DFT results

Formula; Space group; System; Theory; Remark; Result; lab value
ordered In₀.₅Ga₀.₅S; #160; -; SevenNet-0+D3(BJ) (machine-learned potential); -; formation energy from the elements -0.64 eV per atom; -
GeOS₃Zr; #38; -; PBE; doubtful; lattice constant c 7.895 Å; -
AsBInP; #160; -; PBEsol; -; "crystal density 5.014 g/cm³; average distance from each atom to its closest neighbor 2.141 Å; lattice parameter along the a axis 3.739 Å; lattice constant c 19.00 Å; mean distance between the boron site and the 4 closest atoms 2.172 Å"; -
cubic LAO; -; -1.5% biaxial strain in the (110) plane; PET-OMat-S (machine-learned potential); -; average volume per atom 10.8 Å^3/atom; unstrained LaAlO3 (Pm-3m): volume 11.11 Å³/atom (diffraction)
CSi₁₁; #25; -; LDA; doubtful: it includes the strain energy of another functional's geometry; formation energy from the elements 0.12 eV per atom; -
Nb₂O₈TiV; #12; -; PBEsol; -; formation energy from the elements -2.76 eV per atom; -
Nb₂O₈ScV; #21; on the lattice of ScAlNb2O8; r2SCAN; -; net magnetic moment μ 0.16 μB/atom; -
Ge₇SiSn₄; #156; -; PBEsol; -; formation energy from the elements 0.07 eV per atom; -